Formula; Symmetry; System; Functional; Remark; Highest phonon wavenumber at q = 0 (without LO–TO splitting) [cm-1]; experiment
beryllium chloride; P-3m1, no. 164; -; PBE+D3; without LO-TO splitting; 521; -
Fe2Co2Ni3; I4mm, no. 107; -; EAM (force field); without LO-TO splitting; 304; -
ordered W0.625Mo0.375; R32, no. 155; -; EAM (force field); without LO-TO splitting; 316; -
RhIrAl2; P4/mmm; on the lattice of RhCoAl2; MACE-MPA-0 (machine-learned potential); without LO-TO splitting; 462; -
wurtzite Si0.5Ge0.5; P63mc, no. 186; +1.2% axial strain in the [11-20] direction; DFT (PBEsol); without LO-TO splitting; 402; Si0.5Ge0.5 (diamond-type random alloy, Fd-3m): highest zone-centre phonon = 490 cm⁻¹ (film, 300 K, Raman scattering)
tetragonal lead titanate; -; +1.6% axial strain in the [110] direction; DFT (PBE); "doubtful: it relaxed to a cell whose proportions differ from the given one's by over 8%; without LO-TO splitting"; 738; unstrained PbTiO3 (tetragonal perovskite, P4mm): highest zone-centre phonon = 626.8 cm⁻¹ (ceramic, 300 K, unpolarised Raman)
perovskite-type LaRh3B; -; uniaxial [001] strain of +2.25%, laterally clamped; MACE-MPA-0 (machine-learned potential); without LO-TO splitting; 407; -
CoPtPdAg; Pmmm, no. 47; -; PET-OMat-S (machine-learned potential); without LO-TO splitting; 209; -
kappa-Fe3AlC; Pm-3m, no. 221; -; DFT (PBE); "doubtful; without LO-TO splitting"; 672; -
In3P2As; I-4m2, no. 119; -; GFN1-xTB (tight binding); without LO-TO splitting; 339; -
neodymium monosulfide; Fm-3m, no. 225; +1.2% axial strain in the [001] direction; DFT (PBE); without LO-TO splitting; 242; -
hexagonal diamond tin; P63/mmc, no. 194; -; rev-vdW-DF2; without LO-TO splitting; 186; Sn (β-Sn, I41/amd): highest zone-centre phonon = 132.5 cm⁻¹ (Γ5 mode, neutron scattering)